crystal & symmetry & system & theory & remark & result & experiment \\
\hline
osmium(VIII) oxide & #15 & - & B3LYP & it relaxed far from the starting structure & formation energy -1.00 eV/atom & formation enthalpy = -386 kJ/mol (298 K) \\
Bi4Ge3O12 & I-43d & - & vdW-DF2 & - & formation energy -1.60 eV/atom & - \\
NaYbP2S6 & P-1 & - & PBE+D3 & - & computed band gap 0.00 eV & - \\
CuSe$_{3}$Br & #53 & - & r²SCAN0 & - & computed band gap 2.95 eV & CuSe3Br (phase not stated): optical gap = 2.0 eV (single crystal, 298 K, approximate value, spectral reflectance) \\
KF & Fm-3m & - & HSE06 & - & formation energy -2.79 eV/atom & formation enthalpy = -136.46 kcal/mol (298 K) \\
fluorite-type Ga$_{2}$Au & - & - & r2SCAN & - & volume 18.9 Å³/atom & volume = 18.57 Å³/atom (diffraction) \\
cubic vanadium mononitride & - & - & PBEsol & - & isotropic shear modulus 171 GPa; isotropic Young's modulus 440 GPa; isotropic Poisson's ratio 0.288; elastic constant C11 683 GPa; elastic constant C12 178 GPa; elastic constant C13 178 GPa & shear modulus = 142 GPa (NaCl type), Young's modulus = 380 GPa (cubic, 298 K); VN (Fm-3m): Poisson's ratio = 0.256 (film, VRH average of measured elastic constants), C12 = 135 GPa (film, line-focus acoustic microscopy); VN (cubic, Fm-3m): C11 = 530 GPa (epitaxial single-crystal film on MgO(001), 1.2 um thick, SAW velocity directional variation) \\
RbScSe$_{2}$O$_{6}$ & #186 & - & HSE06 & - & lattice constant a 5.610 Å; lattice constant c 12.692 Å & a = 5.593, c = 12.233 Å (298 K, diffraction) \\
bixbyite In2O3 & Ia-3 & - & AM05 & - & isotropic shear modulus 60.5 GPa; isotropic Young's modulus 161 GPa; isotropic Poisson's ratio 0.328; elastic constant C11 237 GPa; elastic constant C12 115 GPa; elastic constant C13 115 GPa & In2O3 (phase not stated): Young's modulus = 160.03 GPa (film, 298 K, crystallised by plasma bombardment at -800 V bias, on glass, 30 nm indentation depth, nanoindentation) \\
Mn$_{2}$BiO$_{5}$ & #55 & - & PBEsol & - & elastic constant C33 285 GPa; elastic constant C44 83.3 GPa; elastic constant C66 70.7 GPa & - \\
spinel cobalt chromite & - & - & r²SCAN+D4 & - & lattice constant a 8.292 Å & a = 8.32 Å (spinel) \\
bismuth zinc oxyborate & #32 & - & r²SCAN+D4 & - & elastic constant C33 184 GPa; elastic constant C44 61.2 GPa; elastic constant C66 49.1 GPa & - \\
NaInTe2 & I4/mcm & - & vdW-DF-cx & - & computed band gap 0.52 eV & - \\
rock-salt silver(I) bromide & - & - & vdW-DF-cx & - & bulk modulus 50 GPa & bulk modulus = 40.5 GPa (300 K) \\
alpha-sodium trioxovanadate(V) & #15 & - & SCAN & - & computed least direct gap 3.64 eV & band gap = 3.1 eV (powder, 295 K, diffuse reflectance) \\
ZrLa$_{2}$S$_{5}$ & #62 & - & LDA & - & lattice constant a 11.192 Å; lattice constant b 8.145 Å; lattice constant c 7.243 Å & a = 11.478, b = 8.201, c = 7.38 Å (100 K, diffraction, on the paper's own axes) \\
α-pentatantalum trisilicide & - & - & BEEF-vdW & - & formation energy -0.61 eV/atom & formation enthalpy = -74.7 kcal/mol (298 K) \\
lanthanum magnesium titanate & #14 & - & optB86b-vdW & - & volume 12.2 Å³/atom & volume = 12.10 Å³/atom (diffraction) \\
Heusler AlHfNi$_{2}$ & - & - & RPBE & - & volume 14.5 Å³/atom & - \\
sodium hexatitanate & #12 & - & optB88-vdW & - & volume 12.3 Å³/atom & volume = 12.20 Å³/atom (diffraction) \\
perite (BiPbO$_{2}$Cl) & - & geometry: r2SCAN & G0W0@PBE & - & computed least direct gap 3.28 eV & optical gap = 2.45 eV (at an unstated temperature, by diffuse reflectance, on a powder) \\
Pb$_{5}$S$_{2}$I$_{6}$ & #12 & - & r2SCAN & - & computed band gap 2.17 eV & band gap = 1.73 eV (diffuse reflectance) \\
InGdBa$_{2}$Se$_{5}$ & #36 & - & vdW-DF3-opt2 & - & volume 29.6 Å³/atom & volume = 29.57 Å³/atom (153 K, diffraction) \\
bcc niobium metal & - & - & vdW-DF-cx & - & volume 17.6 Å³/atom & volume = 17.98 Å³/atom (diffraction) \\
zinc-blende BP & F-43m & - & vdW-DF3-opt2 & - & lattice constant a 4.537 Å & a = 4.54 Å (cubic) \\
Ba$_{5}$B$_{3}$O$_{9}$F & #62 & geometry: r2SCAN & r²SCAN0 & - & computed least direct gap 6.70 eV & optical gap = 5.42 eV (orthorhombic, Sr5(BO3)3F type, single crystal, 80 K, optical absorption) \\
trirutile cobalt antimonate & - & - & PBEsol & - & longitudinal speed of sound 6.81 km/s; transverse speed of sound 3.67 km/s; Debye temperature 532 K & - \\
monoclinic gallium sesquisulfide & - & - & PBE0 & - & computed band gap 3.62 eV & optical gap = 3.44 eV (α, monoclinic) \\
tetragonal Mo5Si3 & I4/mcm & - & optB88-vdW & - & formation energy -0.30 eV/atom & formation enthalpy = -285 kJ/mol (298 K) \\
hexagonal chromium monohydride & #194 & - & HSE06+D3 & - & spin moment of Cr 2.99 μB & - \\
Co3S4 & Fd-3m & - & PBE+D3 & D3 may have made this false & net magnetic moment 0.00 μB/atom & - \\
L12 Rh$_{3}$Hf & - & - & rVV10 & - & formation energy -0.73 eV/atom & - \\